{"formula": "Sc2InAl2N5", "sg": "R-3m", "case": "at 12 GPa", "xc": "Hartree-Fock", "calculated energy band gap [eV]": 9.3}
{"formula": "B2 RhIn", "case": "+0.8% biaxial strain in the (110) plane", "xc": "DFT (PBEsol)", "density of states N(E) averaged over approximately EF ± 0.2 eV [states/eV per atom]": 0.609, "mean Fermi speed [10⁵ m/s]": 4.014, "strain energy [meV/atom]": 1.444, "avg. in-plane stress (+ = tension) [GPa]": 1.781}
{"formula": "Sn2GeSi5", "sg": "Pm", "xc": "r2SCAN meta-GGA", "E_form [eV per atom]": 0.1}
{"formula": "eta-AuSn4", "sg": "Ccce", "case": "-0.8% uniaxial strain along [001]", "xc": "MS0", "density of states N(E) averaged over approximately EF ± 0.2 eV [states/eV per atom]": 0.422}
{"formula": "SrNbO3", "sg": "R-3c", "xc": "r2SCAN meta-GGA", "volume [Å^3/atom]": 13, "measured": "SrNbO3 (Pnma): volume = 13.07 Å³/atom (diffraction)"}
{"formula": "ordered VSi0.5Ge0.5", "sg": "P2_1", "xc": "r2SCAN meta-GGA", "volume [Å^3/atom]": 14}
{"formula": "Ba3Ti2S6", "sg": "I4/mmm", "xc": "PET-OMat-S (machine-learned potential)", "Hill shear modulus [GPa]": 24.66, "modulus of elasticity (Hill average) [GPa]": 63.14, "elastic constant C11 [GPa]": 85.06, "elastic constant C12 [GPa]": 43.32, "elastic constant C13 [GPa]": 24.48, "elastic constant C33 [GPa]": 79.73}
{"formula": "cubic Na3Sb", "sg": "Fm-3m", "case": "+2.25% biaxial strain in the (001) plane", "xc": "DFT-LDA", "strain energy [meV/atom]": 1.046, "avg. in-plane stress (+ = tension) [GPa]": 0.414}
{"formula": "ZrMoSi6", "sg": "P4/mmm", "xc": "HISS", "magnetization M [μB/atom]": 0.1}
{"formula": "InAl2Se3", "sg": "C2/m", "xc": "r2SCAN+D3(BJ)", "E_form [eV per atom]": -0.7}
{"formula": "CdGaAsSe", "sg": "R3m", "xc": "r2SCAN meta-GGA", "volume [Å^3/atom]": 26}
{"formula": "AlCoRhNi", "sg": "Pmmm", "xc": "DFT (PBEsol)", "unit-cell parameter a [Å]": 3.523, "lattice constant b [Å]": 3.627, "unit-cell parameter c [Å]": 3.734, "density ρ [g/cc]": 8.616, "average nearest-neighbor distance ⟨dNN⟩ [Å]": 2.528}